When AlTi2N (P63/mmc) (+2% strain applied along the [1-100] axis) is calculated with PBEsol, the min. optical phonon freq. at Γ (imag. as negative) is 105.4 cm⁻¹.

When SnHgPb3Te5 (R3m) is calculated with PET-OMAD-S (machine-learned potential), the min. optical phonon freq. at Γ (imag. as negative) is 28.73 cm⁻¹.

When La4Ti3O12 (R-3) (+2.25% biaxial strain in the (0001) plane, other dimensions held) is calculated with r²SCAN, the min. optical phonon freq. at Γ (imag. as negative) is 53.04 cm⁻¹, the mean clamped-ion dielectric constant is 5.454, the zero-frequency electronic refractive index (directional average) is 2.335 and the refractive index difference ne − no is -0.177.

When BaCa2Br6 (P-31m) is calculated with PET-OMat-S (machine-learned potential), the min. optical phonon freq. at Γ (imag. as negative) is 23.80 cm⁻¹.

We ran HSE06 on Cr8N (Fm-3m) and found that its min. optical phonon freq. at Γ (imag. as negative) is -72.80 cm⁻¹.

We ran r²SCAN on RhMnTiSi (F-43m) and found that its min. optical phonon freq. at Γ (imag. as negative) is 272.0 cm⁻¹.

When RuW2Ti (Immm) is calculated with PET-MAD-S 1.6 (machine-learned potential), the min. optical phonon freq. at Γ (imag. as negative) is 137.8 cm⁻¹.

We ran PBEsol on Bi4Sr3BaCs4 (I-42m) ((001) biaxial strain, ε = +1.6%) and found that its min. optical phonon freq. at Γ (imag. as negative) is 22.54 cm⁻¹.

When Ga5PAs3Sb (Imm2) is calculated with GFN1-xTB (tight binding), the min. optical phonon freq. at Γ (imag. as negative) is 32.06 cm⁻¹.

When Cd2Si2PSbAs2 (C2) (-1% strain applied along the [010] axis) is calculated with r²SCAN, the min. optical phonon freq. at Γ (imag. as negative) is 49.53 cm⁻¹.

We ran HSE06 on Heusler SnPd2Hf (Fm-3m) (+1.6% biaxial (001) strain at constant perpendicular cell length) and found that its min. optical phonon freq. at Γ (imag. as negative) is 82.59 cm⁻¹.

We ran MACE-MPA-0 (machine-learned potential) on In4Al3P2Sb5 (R3m) and found that its min. optical phonon freq. at Γ (imag. as negative) is 22.30 cm⁻¹.

We ran r²SCAN on Zr2HfO (Cmmm) and found that its min. optical phonon freq. at Γ (imag. as negative) is 122.2 cm⁻¹, its e-ph coupling constant is 0.324 and its average distance an electron travels between collisions at 300 K is 7.367 nm.

We ran PET-OMat-S (machine-learned potential) on GaCoOsHf (F-43m) and found that its min. optical phonon freq. at Γ (imag. as negative) is 171.2 cm⁻¹.

We ran HSE06 on In3ZnAsTe4 (P1) and found that its min. optical phonon freq. at Γ (imag. as negative) is 54.92 cm⁻¹.

When AlZrSe (P4/nmm) is calculated with optPBE-vdW, the min. optical phonon freq. at Γ (imag. as negative) is 94.49 cm⁻¹.

When BeLiAs (P4/nmm) is calculated with PBEsol, the min. optical phonon freq. at Γ (imag. as negative) is 113.2 cm⁻¹, the average κL at 300 K is 9.969 W/mK, the phonon thermal conductivity perpendicular to the c-axis at 300 K is 12.41 W/mK, the c-axis lattice thermal conductivity at 300 K is 5.084 W/mK and the average κL at 300 K (isotopically pure) is 9.991 W/mK.

When PbPdF6 (R-3) ((0001) biaxial strain, ε = +2%) is calculated with PBEsol, the min. optical phonon freq. at Γ (imag. as negative) is 81.15 cm⁻¹, the mean clamped-ion dielectric constant is 3.971 and the zero-frequency electronic refractive index (directional average) is 1.993.

When ZnCaOS (P63mc) (-0.75% strain applied along the [11-20] axis) is calculated with r2SCAN+D3(BJ), the min. optical phonon freq. at Γ (imag. as negative) is 72.87 cm⁻¹, the mean clamped-ion dielectric constant is 4.452 and the zero-frequency electronic refractive index (directional average) is 2.110.

When GeSc2Te4 (R-3m) ((0001) biaxial strain, ε = +0.5%) is calculated with rVV10, the min. optical phonon freq. at Γ (imag. as negative) is 41.16 cm⁻¹.

We ran r2SCAN+D3(BJ) on CuC2NH2Br (P-1) ((010) biaxial strain, ε = -2.4%) and found that its min. optical phonon freq. at Γ (imag. as negative) is 44.78 cm⁻¹.

When Mo4Pt (R-3m) is calculated with PET-MAD-S 1.6 (machine-learned potential), the min. optical phonon freq. at Γ (imag. as negative) is 111.7 cm⁻¹.

When NiAlP (P-6m2) is calculated with PBEsol, the min. optical phonon freq. at Γ (imag. as negative) is 126.6 cm⁻¹.

We ran r²SCAN on BiAgSrBa (F-43m) ((111) biaxial strain, ε = +3%) and found that its min. optical phonon freq. at Γ (imag. as negative) is 42.17 cm⁻¹.

We ran r²SCAN on HgAg2SiTe4 (Pmn21) and found that its min. optical phonon freq. at Γ (imag. as negative) is 16.06 cm⁻¹.

We ran r²SCAN on Al3In5P8 (Cm) (keeping the In5Al3As8 lattice) and found that its min. optical phonon freq. at Γ (imag. as negative) is 53.10 cm⁻¹.

When LaZn2GaAl (Imm2) is calculated with MACE-MPA-0 (machine-learned potential), the min. optical phonon freq. at Γ (imag. as negative) is 67.13 cm⁻¹.

We ran HSE06+D3(BJ) on Hf3Te2 (I4/mmm) and found that its min. optical phonon freq. at Γ (imag. as negative) is 70.37 cm⁻¹.

When PtNb2S4Se2 (P3m1) is calculated with r2SCAN+D3(BJ), the min. optical phonon freq. at Γ (imag. as negative) is 23.15 cm⁻¹.

Experimentally, unstrained AlLaO3 (R-3c) has a thermal conductivity of 9 W/(m K) (295 K) and a thermal conductivity of 11.5 W/(m K) (295 K, dc heated bar). When rhombohedral AlLaO3 (+1.2% strain applied along the [1-100] axis) is calculated with PBEsol, the min. optical phonon freq. at Γ (imag. as negative) is 29.10 cm⁻¹, the average κL at 300 K is 8.211 W/mK, the phonon thermal conductivity perpendicular to the c-axis at 300 K is 7.811 W/mK, the c-axis lattice thermal conductivity at 300 K is 9.009 W/mK and the average κL at 300 K (isotopically pure) is 8.217 W/mK.

When BaAs (P-6m2) (keeping the BaSb lattice) is calculated with PBEsol, the min. optical phonon freq. at Γ (imag. as negative) is 52.20 cm⁻¹.

When IrCsSe2 (P-3m1) (keeping the CsIrS2 lattice) is calculated with PBEsol, the min. optical phonon freq. at Γ (imag. as negative) is 71.14 cm⁻¹.